Computed values

We ran HSE06@PBE on C [R-3] and found that its computed E_g is 4.67 eV. When C (diamond) is measured, the band gap is 5.5 eV (indirect, CVD diamond, EELS). We ran HSE06@PBE on rhombohedral double perovskite TaBiBa2O6 (+1% isotropic strain within the (0001) plane) and found that its computed E_g is 3.66 eV. Measurements on TaBiBa2O6 (R-3) find a band gap of 3.2 eV (film, 40 nm, optical absorption). We ran DFT (LDA) on InScY6N8 [R-3m] and found that its computed E_g is 0.27 eV. We ran DFT-PBE on ZnMgO2 [Cm] (shear strain of +1.5% between the [100] and [010] directions) and found that its computed E_g is 1.71 eV. When Mg0.5Zn0.5O (alloy) is measured, the band gap is 4.5 eV (film). We ran DFT (r2SCAN) on Ga2InN3 [I-4m2] and found that its computed E_g is 1.02 eV. We ran DFT-PBEsol on CoFeTe2 [Imm2] (+2.4% isotropic strain within the (001) plane) and found that its computed E_g is 0.00 eV. When In3Sc2YN6 [I4mm] is calculated with DFT (r2SCAN), the computed E_g is 1.00 eV. When PbZrO3 [P4mm] is calculated with hybrid DFT (HSE06), the computed E_g is 3.21 eV. We ran DFT (LDA) on GaIn3As2P2 [P-4m2] and found that its computed E_g is 0.00 eV. When SnSi7 [P-43m] ((001) plane strained biaxially by +1%, remaining dimensions unchanged) is calculated with GW (G0W0 from PBEsol), the computed E_g is 0.58 eV. We ran HSE06@PBE on NaKH2Se2 [Pm] and found that its computed E_g is 3.17 eV. We ran B3LYP on In3PSb2 [I-4m2] (+1.5% biaxial strain in the (001) plane) and found that its computed E_g is 0.49 eV. We ran DFT (LDA) on a sheet of Ti4S4Te3Se and found that its computed E_g is 0.00 eV. When InCuO [Cmme] is calculated with r2SCAN+D3(BJ), the computed E_g is 0.00 eV. We ran DFT-PBEsol on NiIr5Ta2Ti2 [P4mm] and found that its computed E_g is 0.00 eV. We ran DFT (LDA) on a freestanding sheet of gallium(II) telluride (ε_biax = -2.4% in plane) and found that its computed E_g is 1.41 eV. When Al3Ga2As3Sb2 [R3m] is calculated with rev-vdW-DF2, the computed E_g is 0.00 eV. We ran hybrid DFT (HSE06) on GeSi2O6 [C2] and found that its computed E_g is 6.74 eV. We ran MS2 on Al2PSb [P4/mmm] and found that its computed E_g is 0.00 eV. We ran r2SCAN+rVV10 on eta-Sn4Au [Ccce] and found that its computed E_g is 0.00 eV. We ran PBE0 on SnSi2Ge3 [I-4m2] and found that its computed E_g is 1.45 eV. When cubic perovskite KNiF3 [Pm-3m] (-2.4% uniaxial strain along [110]) is calculated with DFT-PBE (remark: doubtful), the computed E_g is 1.28 eV. As measured, unstrained KNiF3 (cubic perovskite, Pm-3m) has a band gap of 6.2 eV (approximate value). We ran DFT-PBE on MoW4N5 [Amm2] (+2% [010] uniaxial strain) and found that its computed E_g is 0.00 eV. We ran HSE06@PBE on H2O [Cmc21] and found that its computed E_g is 7.31 eV. In the lab, H2O (ice, P63/mmc) shows an optical gap of 7.4 eV (ultraviolet absorption edge).